DFT results

PET-OMat-S (machine-learned potential) gives monoclinic Rb₂Ag₂HfTe₄ (C2/m) (+2% biaxial strain in the (001) plane) a volume per atom of 34 Å^3/atom.
HSE06 predicts that hexagonal TiMoPbC (P6₃mc) has a volume per atom of 15 Å^3/atom.
AM05 predicts that Sc4BiSe3 (I4/mmm) has a volume per atom of 22 Å^3/atom.
r2SCAN+rVV10 predicts that Ta4AlW5 (P4/mmm) has a volume per atom of 16 Å^3/atom.
r2SCAN+rVV10 gives PdS2O5 (C2/c) a volume per atom of 14 Å^3/atom.
r2SCAN gives rhombohedral LiSc₄Co₂ (R3̄m) (remark: doubtful: it relaxed to a cell whose proportions differ from the given one's by over 8%) a volume per atom of 18 Å^3/atom.
MACE-MPA-0 (machine-learned potential) gives Ti2Zr2O (P4/mmm) (-1.6% biaxial strain in the (110) plane) a volume per atom of 16 Å^3/atom.
r2SCAN gives trigonal CsGeSbI₆ (P312) a volume per atom of 51 Å^3/atom.
r2SCAN predicts that rhombohedral SrTiO₃ (R3c) has a volume per atom of 12 Å^3/atom. Measurements on SrTiO3 (Pm-3m) find a volume of 11.85 Å³/atom (diffraction).
PBEsol gives trigonal PbCdSnTe₃ (P3m1) (+3.6% biaxial strain in the (0001) plane) a volume per atom of 31 Å^3/atom.
vdW-DF2 predicts that tetragonal HfCo₄Zn₂Ge (P4/mmm) has a volume per atom of 14 Å^3/atom.
HSE06 predicts that Cu2CdSiSe2Te2 (Fmm2) has a volume per atom of 25 Å^3/atom.